Calculations on the (11-20) surface of wurtzite InP (P6_3mc) (8.4 Å thick) with PBE yield a mean nearest-neighbor separation of 2.538 Å, a vertical distance between the film's topmost and bottommost nuclei of 6.730 Å and a minimum interatomic distance of 2.515 Å. With PBE, we obtain for a neutral scandium-site vacancy in InN3ScY (Pmmm) (24 atoms per supercell) (remark: doubtful) a net spin magnetisation per cell of 0.905 Bohr magnetons. With r2SCAN, we obtain for Y substituting for La in KLaSiS4 (P21/m) (1 in 4) a substitution energy of 0.46 eV. Calculations on Sn substituting for As in LiAsF6 (R-3) (1 in 4) with r2SCAN yield a lattice parameter a of 4.910 Å, a lattice constant c of 13.38 Å, an average nearest-neighbor distance at the 6-coordinate dopant site of 1.972 Å and a relative change in mean atomic volume of 3.727 %. With PET-OMat-S (machine-learned potential), we obtain for indium substituting for tantalum in C2SiTa (P3m1) (1 of 9 replaced) a substitution energy of 1.41 eV. With PET-MAD-S 1.6 (machine-learned potential), we obtain for the (100) surface of C2Ru (Pmmn) (3.8 Å thick) a surface energy per unit area of 3.24 J/m^2. Calculations on the (111) surface of CdMg3 (Pm-3m) (7.5 Å thick) with r2SCAN (remark: doubtful) yield an average DOS within approximately ±0.2 eV of the Fermi level of 0.480 states/eV per atom. With r²SCAN+D3(BJ), we obtain for an ultrathin sheet of 2H-SSeW (number of layers: 4) (remark: doubtful) a CBM depth below vacuum of 5.78 eV. Calculations on HfS4Zr (Cmmm) with TPSS (remark: doubtful: it includes the strain energy of another functional's geometry) yield a formation energy from the elements of -1.49 eV/atom. With PBEsol, we obtain for TaNbW2O8 (Cmm2) an average DOS within approximately ±0.4 eV of the Fermi level of 0.378 states/eV per atom. Calculations on a neutral cobalt antisite on the manganese site in B2CoMn (I-4m2) (pure-element reservoirs, 32-atom supercell) with PBEsol yield a ΔEf of 0.39 eV. Calculations on the (100) surface of GeSi (I-4m2) (5.9 Å thick hydrogen-passivated film) with r2SCAN yield a theoretical minimum direct energy gap of 1.639 eV. With PBE, we obtain for a neutral P vacancy (site 3 of 6) in In3GaAl2P6 (P3m1) (36-atom cell) (remark: doubtful: the moment doesn't fit the electron count, so bands are partly filled on this k-mesh) a net spin magnetisation per cell of 0.518 Bohr magnetons and a maximum local spin moment of 0.117 Bohr magnetons. With PET-OMat-S (machine-learned potential), we obtain for BaH2 (Pnma) a formation energy from the elements of -0.52 eV/atom. When BaH2 (Pnma) is measured, the formation enthalpy is -171.1 kJ/mol (298 K). With SevenNet-l3i5 (machine-learned potential), we obtain for O4SiZr (Cmmm) an isotropic shear modulus μ (Hill approximation) of 120.2 GPa and an aggregate Young's modulus Y (VRH) of 310.2 GPa. Experiment gives O4SiZr (I41/amd) a shear modulus of 109.3 GPa (single crystal, 295 K, Voigt-Reuss-Hill average of measured adiabatic elastic constants). Experiment gives O4SiZr (zircon, I41/amd) a Young's modulus of 195 GPa (298 K). With LDA, we obtain for GaIn5Se6 (Cm) (remark: doubtful: the gap is so narrow that the bands may be inverted) an electron band mass of 0.06 m₀.